First-principles data

## beta-tellurium trioxide, biaxial ε_∥ = -1.6%, (10-10) plane
r2SCAN meta-GGA results
energy relative to the unstrained cell: 5.793 meV/atom
mean in-plane stress, positive in tension: -5.089 GPa

## Rh2IrAl3 (No. 123)
HSE06 hybrid DFT results
density of states within about 0.2 eV of the Fermi level: 0.163 states/eV per atom

## TaRuCoZn (No. 216)
DFT-LDA results
remark: without LO-TO splitting
highest zone-center phonon: 241 cm⁻¹

## GeGa2O4 (Ama2), +2% biaxial strain in the (010) plane, other dimensions held
r2SCAN meta-GGA results
energy relative to the unstrained cell: 6.052 meV/atom
mean in-plane stress, positive in tension: 3.196 GPa

## GaAl3N4 (No. 8), biaxial ε_∥ = -1.5%, (001) plane
DFT (PBEsol) results
energy relative to the unstrained cell: 6.166 meV/atom
mean in-plane stress, positive in tension: -5.998 GPa

## L12 Pt3Al
OFR2 results
density of states within about 0.2 eV of the Fermi level: 0.669 states/eV per atom
mean Fermi velocity: 3.885 10⁵ m/s

## CoPt8 (No. 139)
r2SCAN meta-GGA results
density of states within about 0.2 eV of the Fermi level: 1.036 states/eV per atom
spin polarisation near the Fermi level: -15.34 %
shear modulus (Hill average): 87.44 GPa
Young's modulus (Hill average): 235.8 GPa
elastic constant C11: 386.9 GPa
elastic constant C12: 172.5 GPa

## Cs2TlCl3 (No. 71), (001) plane strained biaxially by +1.5%, remaining dimensions unchanged
r2SCAN meta-GGA results
remark: without LO-TO splitting
highest zone-center phonon: 124 cm⁻¹

## BaMg2P2O8 (No. 148)
GW (G0W0 from HSE06) results
calculated smallest direct gap: 8.823 eV

## FeCo2Rh (I-4m2), at 4 GPa
PBEsol+DMFT results
largest lasting moment of a d shell in the paramagnet: 2.052 μB
largest instantaneous moment of a d shell: 2.525 μB

## TaCoGe (P4/nmm), +1.5% uniaxial strain along [001]
DFT (PBEsol) results
calculated band gap: 0.00 eV

## NaGaSTe (No. 9)
MACE-MPA-0+D3(BJ) (machine-learned potential) results
remark: doubtful: it relaxed to a cell whose proportions differ from the given one's by over 8%
shear modulus (Hill average): 12.58 GPa
Young's modulus (Hill average): 32.93 GPa
Poisson's ratio (Hill average): 0.309
longitudinal speed of sound in a polycrystal: 3.380 km/s
transverse speed of sound in a polycrystal: 1.777 km/s
elastic Debye temperature: 198.9 K

## Ag2GaScS4 (No. 82)
DFT (PBEsol) results
hole mass (harmonic mean over directions): 2.095 m_e
shear modulus (Hill average): 13.16 GPa
Young's modulus (Hill average): 37.12 GPa
elastic constant C11: 77.93 GPa
elastic constant C12: 62.41 GPa

## Co4Al3Ge (No. 123), biaxial ε_∥ = -3%, (001) plane
r2SCAN meta-GGA results
remark: doubtful
volume: 11.1 Å³ per atom

## ZrCu3NiGa (No. 160)
DFT-LDA results
remark: doubtful: it includes the strain energy of another functional's geometry
energy of mixing from ZrNi4Ga and ZrCu4Ga in the F-43m structure: -40.18 meV/atom

## Zr3Mg (No. 47)
DFT (PBEsol) results
longitudinal speed of sound in a polycrystal: 4.660 km/s
transverse speed of sound in a polycrystal: 2.461 km/s
elastic Debye temperature: 293.0 K

## BiIn2LaTe6 (Cm)
BEEF-vdW results
electron effective mass: 0.35 electron masses

## HfTi5In2 (No. 65)
r2SCAN meta-GGA results
density: 7.186 g/cm³
mean distance to the nearest neighbour: 2.892 Å
lattice constant a: 5.815 Å
lattice constant b: 8.850 Å
lattice constant c: 5.814 Å
mean distance from Ti to its 12 nearest neighbours: 2.982 Å

## Sn3TiS2Se3 (P3m1)
rVV10 results
elastic constant C33: 33.02 GPa
elastic constant C44: 6.98 GPa
Poisson's ratio (Hill average): 0.327

## BaPbSnO4 (No. 63)
LAK results
remark: doubtful: it includes the strain energy of another functional's geometry
formation energy: -2.13 eV per atom

## HfZrS2Te2 (No. 164), biaxial ε_∥ = +1.5%, (0001) plane
rVV10 results
volume: 27.4 Å³ per atom

## Sn2GeSeS2 (No. 8)
DFT-LDA results
volume: 22.7 Å³ per atom

## Na2CdBr4 (Cmmm)
HSE06 hybrid DFT results
calculated smallest direct gap: 4.380 eV

## ZrWN2 (No. 174)
r2SCAN meta-GGA results
phonon-limited resistivity at 300 K: 45.4 μΩ cm

## Cu2ScAlSe4 (I-42m), +1% biaxial strain in the (001) plane
Hartree-Fock results
energy relative to the unstrained cell: 1.105 meV/atom
mean in-plane stress, positive in tension: 0.700 GPa

## Zr6PdIn (No. 200)
WC results
density of states within about 0.2 eV of the Fermi level: 1.189 states/eV per atom

## ScIn2AlN4 (No. 160), biaxial ε_∥ = +2%, (0001) plane
rev-vdW-DF2 results
calculated band gap: 1.51 eV

## barium metavanadate (No. 55), at the lattice parameters of BaNb2O6
HSE06 hybrid DFT results
remark: without LO-TO splitting
highest zone-center phonon: 975 cm⁻¹

## α-Ga2O3 (R-3c)
PET-OMAD-S (machine-learned potential) results
shear modulus (Hill average): 92.55 GPa
Young's modulus (Hill average): 242.3 GPa
energy relative to the C2/m structure: 8.44 meV/atom
Poisson's ratio (Hill average): 0.309
longitudinal speed of sound in a polycrystal: 7.231 km/s
transverse speed of sound in a polycrystal: 3.802 km/s
experimental value: Ga2O3 (C2/m): shear modulus 79.9 GPa (single crystal, resonant ultrasound spectroscopy); Ga2O3 (R-3c): Young's modulus 283.4 GPa (film, (0001) face, nanoindentation); Ga2O3 (β, C2/m): Poisson's ratio 0.295 (298 K, Voigt average of measured single-crystal stiffnesses)

## Ca3MgCuAg (No. 139)
AM05 results
density of states within about 0.4 eV of the Fermi level: 0.728 states/eV per atom

## Cs2N3I (No. 127)
DFT-LDA results
calculated band gap: 3.97 eV

## LaNi3Cu2 (P6/mmm), -1.2% biaxial strain in the (0001) plane
r2SCAN meta-GGA results
lattice constant a: 4.988 Å
lattice constant c: 3.959 Å
density: 8.604 g/cm³
mean distance to the nearest neighbour: 2.520 Å
shortest distance from Cu to its first shell of neighbours: 2.448 Å
longest distance from Cu to its first shell of neighbours: 2.448 Å